Calculated properties

According to HSE06@PBE, HfZr3SSe7 (space group P3m1, #156) has a calculated minimum direct band gap of 1.893 eV.
At the PBEsol0 level, YScIn2N4 (space group Cm) (+2% biaxial strain in the (100) plane) shows a calculated minimum direct band gap of 2.658 eV.
At the PBE0@PBE level, thortveitite-type Y2Si2O7 shows a calculated minimum direct band gap of 7.359 eV.
According to HSE06@PBE, Zn3S2Se (space group P3m1, #156) (at 6 GPa) has a calculated minimum direct band gap of 3.006 eV.
According to HSE06@PBE, Y3Al2BN6 (space group P3m1, #156) has a calculated minimum direct band gap of 2.961 eV.
At the HSE06@PBE level, Mg2PCl (space group R3m) shows a calculated minimum direct band gap of 1.064 eV.
At the PBE+D3(BJ) level, In3GaSe2S2 (space group P3m1, #156) (-2% (0001) biaxial strain) shows a calculated minimum direct band gap of 0.940 eV.
At the HSE03 level, Na2TiWO6 (space group R3, #146) shows a calculated minimum direct band gap of 3.294 eV.
At the PBE+D3(BJ) level, cubic InP (space group F-43m, #216) shows a calculated minimum direct band gap of 0.709 eV. As measured, InP (F-43m) has a band gap of 1.35 eV (sphalerite, at Γ).
According to GW (G0W0 from PBE), CaF2 (space group Pmc21) has a calculated minimum direct band gap of 10.68 eV. Experimentally, CaF2 (Fm-3m) has a smallest direct gap of 12.1 eV (far-UV reflectance).
According to TPSS, a 2D form of As4Se4BrClI2 (uniaxial ε = +2.25% along the shortest lattice translation) has a calculated minimum direct band gap of 1.445 eV.
According to GGA-PBEsol, YSc2AlN4 (space group I4/mmm) (+3% uniaxial strain along [100], other dimensions held) has a calculated minimum direct band gap of 0.272 eV.
At the r2SCAN+rVV10 level, ordered WS0.25Se1.75 (space group P3m1, #156) shows a calculated minimum direct band gap of 1.234 eV.
According to GW (G0W0 from PBE), SrAl2HfO6 (space group P4/mmm, #123) has a calculated minimum direct band gap of 4.391 eV.
According to HSE, Pb2ZrTiO6 (space group P4/mmm, #123) (initialized in the P4/mmm phase) has a calculated minimum direct band gap of 2.887 eV.
According to PBEsol0, InS (space group P63/mmc, #194) has a calculated minimum direct band gap of 2.116 eV. When InS (Pnnm) is measured, the smallest direct gap is 2.44 eV (single crystal, 300 K, optical measurements).